Computed values

ZnPbPAs [R3m]
functional: PET-OMAD-S (machine-learned potential)
cell volume per atom: 24.6 Å³/atom

NaLiIn$_{2}$Se$_{4}$ [I$\bar{4}$, No. 82]
functional: r2SCAN
cell volume per atom: 28.6 Å³/atom

La2Sc3P4As [Imm2]
functional: r2SCAN
cell volume per atom: 22.9 Å³/atom

Al$_{3}$InPAs$_{3}$ [Cm, No. 8]
functional: PBEsol
cell volume per atom: 18.6 Å³/atom

CaLa$_{2}$Se$_{4}$ [Fd$\bar{3}$m, No. 227]
functional: r2SCAN
cell volume per atom: 34.5 Å³/atom

CsKLiBi [R3m, No. 160]
functional: SCAN+rVV10
cell volume per atom: 42.0 Å³/atom

Ge5Si3 [Pm], +3.6% biaxial strain in the (001) plane
functional: r2SCAN
cell volume per atom: 23.0 Å³/atom

TiNb$_{2}$Ru$_{3}$ [P4/mmm, No. 123]
functional: PBEsol
cell volume per atom: 15.0 Å³/atom

Ag2CaCl4 [C2/m]
functional: r2SCAN
cell volume per atom: 25.9 Å³/atom

Ga$_{2}$SiTe [I$\bar{4}$2d, No. 122], -2% strain applied along the [001] axis
functional: PBEsol
cell volume per atom: 25.3 Å³/atom

PtGe [P3m1, No. 156]
functional: vdW-DF3-opt1
cell volume per atom: 18.6 Å³/atom
experiment: PtGe (Pnma): volume = 16.14 Å³/atom (diffraction)

MgScCu$_{4}$ [F$\bar{4}$3m, No. 216], +1% strain applied along the [111] axis
functional: LDA
cell volume per atom: 13.8 Å³/atom

CeFeGe3 [I4mm], -2% uniaxial strain along [001]
functional: LDA
cell volume per atom: 17.1 Å³/atom

Hf$_{2}$AlSi$_{2}$ [Immm, No. 71], biaxially strained by -1.6% in the (010) plane
functional: PET-MAD-S 1.6 (machine-learned potential)
cell volume per atom: 16.2 Å³/atom

YSc$_{2}$In$_{3}$Se$_{6}$ [C2/m, No. 12]
functional: r2SCAN+SOC
cell volume per atom: 26.5 Å³/atom

MnPd2Pb [Fm-3m]
functional: TM
cell volume per atom: 16.8 Å³/atom

Mn$_{2}$Co$_{4}$Al$_{3}$In$_{3}$ [I4/mmm, No. 139]
functional: HISS
remark: doubtful
cell volume per atom: 15.7 Å³/atom

SnBr$_{2}$ [C2/m, No. 12]
functional: rVV10
cell volume per atom: 32.0 Å³/atom

Zn5SSe4 [R3m], -1.2% biaxial strain in the (11-20) plane
functional: Stillinger-Weber (force field)
cell volume per atom: 21.9 Å³/atom

MoSbBi [I4/mmm, No. 139], under 1 GPa
functional: LDA
cell volume per atom: 24.0 Å³/atom

B$_{5}$P$_{2}$As$_{2}$Sb [R3m, No. 160]
functional: LDA
cell volume per atom: 13.3 Å³/atom

Ba$_{2}$NiAgAs$_{2}$ [P$\bar{6}$m2, No. 187]
functional: r2SCAN+rVV10
cell volume per atom: 25.7 Å³/atom

wurtzite BP, biaxially strained by +1.5% in the (11$\bar{2}$0) plane
functional: GFN1-xTB (tight binding)
cell volume per atom: 12.3 Å³/atom
experiment: unstrained BP (F-43m): volume = 11.68 Å³/atom (diffraction)

V$_{3}$Cr$_{2}$W$_{7}$ [Immm, No. 71], biaxially strained by +3.6% in the (100) plane
functional: HSE06
cell volume per atom: 14.8 Å³/atom

Ti$_{2}$Al$_{3}$Ag$_{3}$ [Pm, No. 6]
functional: HSE06
remark: doubtful: the cells may differ in a second way, such as a distortion that only some of them made, so their differences needn't come from the stated change
cell volume per atom: 16.6 Å³/atom

Ta$_{3}$AlC$_{2}$ MAX phase
functional: MS-PBEl
cell volume per atom: 13.2 Å³/atom
experiment: volume = 13.32 Å³/atom (293 K, diffraction)

CaIn2Zn3 [P4/mmm]
functional: HSE06
cell volume per atom: 22.2 Å³/atom

matlockite-type BaFCl [P4/nmm, No. 129]
functional: HSE12s
cell volume per atom: 23.3 Å³/atom
experiment: volume = 23.25 Å³/atom (diffraction)

Li$_{2}$TaBiO$_{6}$ [R3, No. 146], biaxially strained by +1% in the (0001) plane
functional: MS1
cell volume per atom: 11.2 Å³/atom

La4CS2 [Cmmm]
functional: SevenNet-l3i5 (machine-learned potential)
cell volume per atom: 28.1 Å³/atom

HfNF [R$\bar{3}$m, No. 166]
functional: r2SCAN
cell volume per atom: 11.5 Å³/atom

bismuthinite (Bi2S3) [Pnma], +0.75% biaxial strain in the (100) plane
functional: rVV10
cell volume per atom: 26.2 Å³/atom
experiment: unstrained Bi2S3 (Pnma): volume = 25.35 Å³/atom (diffraction)